With PBE0, we obtain for Ba3P3O10Cl in Pca2_1 a theoretical direct gap E_g^dir of 7.78 eV.

Calculations on sillenite-type Bi12TiO20 (on the r2SCAN structure) with LC-ωPBE yield a theoretical direct gap E_g^dir of 8.77 eV.

Calculations on hexagonal InGaO3 (on the r2SCAN structure) with B3LYP yield a theoretical direct gap E_g^dir of 3.81 eV. In the lab, InGaO3 (β-Ga2O3 type, C2/m) shows a band gap of 3.3 eV (approximate).

Calculations on InSb2Se4Br in C2/m (on the r2SCAN+rVV10 structure) with G0W0@r2SCAN, plus r2SCAN's shift by spin-orbit coupling yield a theoretical direct gap E_g^dir of 1.72 eV. Experiment gives InSb2Se4Br (C2/m) a band gap of 1.35 eV (UV-vis diffuse reflectance).

With G0W0@r2SCAN, plus r2SCAN's shift by spin-orbit coupling, we obtain for KIn(TeO3)2 in Pnma (on the r2SCAN structure) a theoretical direct gap E_g^dir of 5.02 eV.

With LC-ωPBE, we obtain for CaTaO2N in Pmc2_1 (on the r2SCAN structure) a theoretical direct gap E_g^dir of 7.68 eV. Experimentally, CaTaO2N (orthorhombic perovskite, Pnma) has a band gap of 2.4 eV (powder, diffuse reflectance).

Calculations on cotunnite (PbCl2) in Pnma with r2SCAN+D3 yield a theoretical direct gap E_g^dir of 4.44 eV. Experimentally, it has a band gap of 4.86 eV (orthorhombic, 5 K, from n=1 and n=2 excitons, assumed hydrogenic, exciton series).

Calculations on spinel Si3N4 (on the r2SCAN structure) with DD-r2SCANH yield a theoretical direct gap E_g^dir of 5.58 eV. In the lab, it shows a band gap of 5.05 eV (γ, spinel, direct).

Calculations on Fe2BP3O12 in P6_3/m with PBE0 yield a theoretical direct gap E_g^dir of 4.97 eV.

Calculations on ordered In0.5Al0.5P in I-42d with HSEsol yield a theoretical direct gap E_g^dir of 2.23 eV. As measured, In0.5Al0.5P (alloy, F-43m) has a smallest direct gap of 2.61 eV (film, 6e+17 carriers per cm³, p-type cladding layer in laser structure, photoreflectance).

With HSE06+D3, we obtain for ZrSnS3 in Pnma a theoretical direct gap E_g^dir of 1.28 eV. As measured, it has a band gap of 1.16 eV (powder, optical measurement).

Calculations on inverse spinel CuFe2O4 in Imma with DFT (r2SCAN) yield a theoretical direct gap E_g^dir of 0.62 eV.